Computed values

HgNa2SiTe4 (space group I-42m) by vdW-DF3-opt2 -> calculated minimum direct energy gap 0.560 eV
CrMn6Nb4V (space group I4/mmm) by MACE-MPA-0 (machine-learned potential) -> modulus of rigidity (Hill average) 64.38 GPa, VRH-averaged elastic modulus E 175.7 GPa, Γ-point frequency of the computational cell's topmost phonon branch 291.4 cm⁻¹, energy relative to the composition-weighted average of Nb2VMn3 and Nb2CrMn3 in their P4/mmm forms 5.395 meV/atom, ν (Hill average) 0.364, longitudinal sound speed in the polycrystalline material 6.081 km s⁻¹
CaCo3ZnAl (space group P2/m) by r2SCAN -> net spin moment 0.7 μB per atom
YNi2Ga2C (space group P4/mmm) by r2SCAN (remark: without LO-TO splitting) -> ω_max(Γ) 372 cm⁻¹
C40 Si2V (space group P6222) by SCAN -> electronic density of states near the Fermi level (within about 0.2 eV) 0.542 states/eV per atom
LaThSe4Cl4 (space group C2) by r2SCAN -> electronic density of states near the Fermi level (within about 0.4 eV) 0.128 states/eV per atom
ZrV2TaN4 (space group P2/m) by PBEsol (remark: doubtful: the run may have ended in a false, metastable or unconverged electronic or spin state) -> E_f -1.3 eV per atom
HfSnSe4 (space group P2/m), on the lattice of HfTiSe4 by rVV10 -> softest optical mode frequency at q = 0 (negative if unstable) 40.05 cm⁻¹
Cu2GeSiAs4 (space group I-42m) by PBEsol -> cell volume per atom 20 Å³/atom
Au8HfScZn2 (space group P-1), under 4.5 GPa pressure by MACE-MPA-0 (machine-learned potential) -> softest optical mode frequency at q = 0 (negative if unstable) 42.95 cm⁻¹
Al2As3Ga (space group P31m) by PBEsol -> average electron effective mass 0.10 m0
CuAu-type IrNb, uniaxially strained by -1.5% along [100] by LDA -> electronic density of states near the Fermi level (within about 0.2 eV) 0.814 states/eV per atom, Fermi velocity averaged over the Fermi surface 6.338 10⁵ m/s, E_strain 4.598 meV/atom, axial stress under uniaxial loading (tensile positive) -6.045 GPa
ScBi2S4Br (space group C2/m) by r2SCAN (remark: without LO-TO splitting) -> ω_max(Γ) 298 cm⁻¹
HfTiNi6 (space group P-6m2) by HSE06 (remark: without LO-TO splitting) -> ω_max(Γ) 278 cm⁻¹
GeMnSr (space group P4/nmm), uniaxially strained by -2% along [001] by PBEsol -> ⟨ε_⊥⟩ 0.323 %
IMgO6Tl (space group P312), under 12 GPa pressure by MACE-MPA-0 (machine-learned potential) (remark: without LO-TO splitting) -> ω_max(Γ) 698 cm⁻¹
AsBa4BiO8 (space group Cmmm), uniaxially strained by +0.75% along [100] by MACE-MPA-0 (machine-learned potential) -> softest optical mode frequency at q = 0 (negative if unstable) -52.76 cm⁻¹
O4W2Zn (space group Fd-3m) by PBEsol -> softest optical mode frequency at q = 0 (negative if unstable) -343.6 cm⁻¹
GaO4Ta (space group Cmmm) by PBEsol -> average electron effective mass 0.60 m0
SrCaSn (space group Pnma) by r2SCAN -> cell volume per atom 35 Å³/atom; vs measured: volume 35.12 Å³/atom (diffraction)
PdPt7Zr (space group Fmm2) by PET-OMat-S (machine-learned potential) -> modulus of rigidity (Hill average) 74.11 GPa, VRH-averaged elastic modulus E 199.8 GPa, Γ-point frequency of the computational cell's topmost phonon branch 195.2 cm⁻¹, energy relative to the composition-weighted average of ZrPt8 and ZrPd8 in their I4/mmm forms -7.665 meV/atom, ν (Hill average) 0.348, longitudinal sound speed in the polycrystalline material 4.195 km s⁻¹
Be2ZnHgS4 (space group P-42m), -0.5% biaxial strain in the (001) plane by HSE06 -> calculated E_gap 3.0 eV
LaSe2 (space group P21/c) by PET-OMat-S (machine-learned potential) -> cell volume per atom 26 Å³/atom
RbIrS2 (space group R3m) by PET-OMAD-S (machine-learned potential) -> cell volume per atom 21 Å³/atom